At the DFT-LDA level, RuMoNiSi6 (I4mm) (at p = 4.5 GPa) shows a density of states within about 0.2 eV of the Fermi level of 0.349 states/eV per atom. According to DFT-LDA, VPtNi2Si4 (Pm) has a density of states within about 0.2 eV of the Fermi level of 0.605 states/eV per atom and a largest spin moment on one atom of 0.000 μB. At the DFT (PBEsol) level, BaTiS3 (Pm-3m) shows a density of states within about 0.2 eV of the Fermi level of 0.252 states/eV per atom and an energy relative to the Amm2 structure of 0.69 meV/atom. According to PW91, Ni (P63/mmc) has a density of states within about 0.2 eV of the Fermi level of 1.702 states/eV per atom, a mean Fermi velocity of 2.174 10⁵ m/s, a spin polarisation near the Fermi level of -79.65 % and a largest spin moment on one atom of 0.666 μB. When Ni (Fm-3m) is measured, the ordered moment is 0.6 μB (for Ni, reduced to saturation at 0 K). At the DFT-LDA level, Pt3Cu (Pmmm) shows a density of states within about 0.2 eV of the Fermi level of 1.319 states/eV per atom and a mean Fermi velocity of 2.766 10⁵ m/s. According to DFT-LDA, AuGaH4 (Cmmm) has a density of states within about 0.2 eV of the Fermi level of 0.037 states/eV per atom. According to r2SCAN meta-GGA, PtHgIn (P3m1) (-2.4% biaxial strain parallel to (0001)) has a density of states within about 0.2 eV of the Fermi level of 0.377 states/eV per atom and a mean in-plane stress, positive in tension of -2.733 GPa. According to DFT (PBEsol), Zr4CN3 (Pmmm) (lattice fixed to that of Ti4CN3) has a density of states within about 0.2 eV of the Fermi level of 0.251 states/eV per atom. According to DFT (PBE), B2 FeRh has a density of states within about 0.2 eV of the Fermi level of 0.980 states/eV per atom, a mean Fermi velocity of 3.002 10⁵ m/s, a spin polarisation near the Fermi level of -80.13 %, a shear modulus (Hill average) of 78.62 GPa, a Young's modulus (Hill average) of 208.0 GPa and an elastic constant C11 of 259.4 GPa. Experimentally, it has a Young's modulus of 170 GPa (measured Young's modulus). According to r2SCAN meta-GGA, VRuO4 (Cmmm) has a density of states within about 0.2 eV of the Fermi level of 0.577 states/eV per atom. According to DFT (PBEsol), a freestanding sheet of TiSe2 has a density of states within about 0.2 eV of the Fermi level of 0.336 states/eV per atom. According to DFT (PBE), Sn2GePb (P-4m2) has a density of states within about 0.2 eV of the Fermi level of 0.168 states/eV per atom. At the DFT (PBEsol) level, SiC (P63/mmc) shows a density of states within about 0.2 eV of the Fermi level of 0.106 states/eV per atom and an energy relative to the R3m structure of -39.15 meV/atom. According to LAK, Hf5C2N3 (C2/m) has a density of states within about 0.2 eV of the Fermi level of 0.209 states/eV per atom. At the DFT (PBE) level, MoPAs (Cm) (+2.4% axial strain in the [100] direction) shows a density of states within about 0.2 eV of the Fermi level of 0.319 states/eV per atom, an energy relative to the unstrained cell of 7.961 meV/atom and a uniaxial stress, positive in tension of 6.382 GPa. At the DFT (PBE) level, In2BAs3 (P3m1) (lattice fixed to that of Ga2BAs3) shows a density of states within about 0.2 eV of the Fermi level of 0.077 states/eV per atom. According to DFT (PBE), ordered TiTa0.5Nb0.5N2 (P2/m) (at p = 8 GPa) has a density of states within about 0.2 eV of the Fermi level of 0.425 states/eV per atom. According to r2SCAN meta-GGA, Sr2PbNbO6 (P4/mmm) has a density of states within about 0.2 eV of the Fermi level of 0.084 states/eV per atom. At the DFT-LDA level, GeBiSbTe4 (R3m) (+1.6% biaxial strain in the (0001) plane) (remark: doubtful) shows a density of states within about 0.2 eV of the Fermi level of 0.209 states/eV per atom. According to PBE+D3(BJ), SbVP2Cl2 (P-6m2) has a density of states within about 0.2 eV of the Fermi level of 0.519 states/eV per atom, a spin polarisation near the Fermi level of -3.76 % and a largest spin moment on one atom of 0.184 μB. At the DFT (PBE) level, Ir3Te5Se (Cm) (-1.6% biaxial strain in the (010) plane) shows a density of states within about 0.2 eV of the Fermi level of 0.196 states/eV per atom, an energy relative to the unstrained cell of 7.114 meV/atom and a mean in-plane stress, positive in tension of -3.054 GPa. At the DFT (PBEsol) level, CdSiSb2 (P4/mmm) (lattice fixed to that of ZnSiSb2) shows a density of states within about 0.2 eV of the Fermi level of 0.469 states/eV per atom. At the PBE+SOC level, BaPd2CTe (P4mm) shows a density of states within about 0.2 eV of the Fermi level of 0.414 states/eV per atom. At the DFT-LDA level, SrNbO2S (P4/mmm) shows a density of states within about 0.2 eV of the Fermi level of 0.256 states/eV per atom, a shear modulus (Hill average) of 66.94 GPa, a Young's modulus (Hill average) of 174.7 GPa, an elastic constant C11 of 352.3 GPa, an elastic constant C12 of 132.9 GPa and an elastic constant C13 of 44.47 GPa. According to DFT (PBEsol), hcp Ru (-2.4% biaxial strain parallel to (11-20)) has a density of states within about 0.2 eV of the Fermi level of 0.751 states/eV per atom, a mean Fermi velocity of 6.832 10⁵ m/s, an energy relative to the unstrained cell of 38.04 meV/atom and a mean in-plane stress, positive in tension of -19.30 GPa. At the DFT (PBEsol) level, α-MnTe ((0001) biaxial strain, ε∥ = -3%, ε⊥ = 0) (remark: doubtful) shows a density of states within about 0.2 eV of the Fermi level of 0.273 states/eV per atom. According to SCAN, ordered Ba0.5Sr0.5Ga4 (C2/m) (uniaxial ε_[100] = +2%, ε⊥ = 0) has a density of states within about 0.2 eV of the Fermi level of 0.235 states/eV per atom. At the DFT (PBE) level, MoNbCN (P4/mmm) shows a density of states within about 0.2 eV of the Fermi level of 0.568 states/eV per atom and a mean Fermi velocity of 5.972 10⁵ m/s. According to DFT-LDA, PbGe3 (C2/m) has a density of states within about 0.2 eV of the Fermi level of 0.135 states/eV per atom. At the DFT (PBEsol) level, NiCu2 (I4/mmm) (remark: doubtful) shows a density of states within about 0.2 eV of the Fermi level of 0.599 states/eV per atom. According to WC, CuAl (Pm-3m) has a density of states within about 0.2 eV of the Fermi level of 0.300 states/eV per atom and a mean Fermi velocity of 8.920 10⁵ m/s. At the LAK level, TaWMoRu (F-43m) (+1% biaxial strain parallel to (001)) shows a density of states within about 0.2 eV of the Fermi level of 0.629 states/eV per atom and a mean Fermi velocity of 4.223 10⁵ m/s.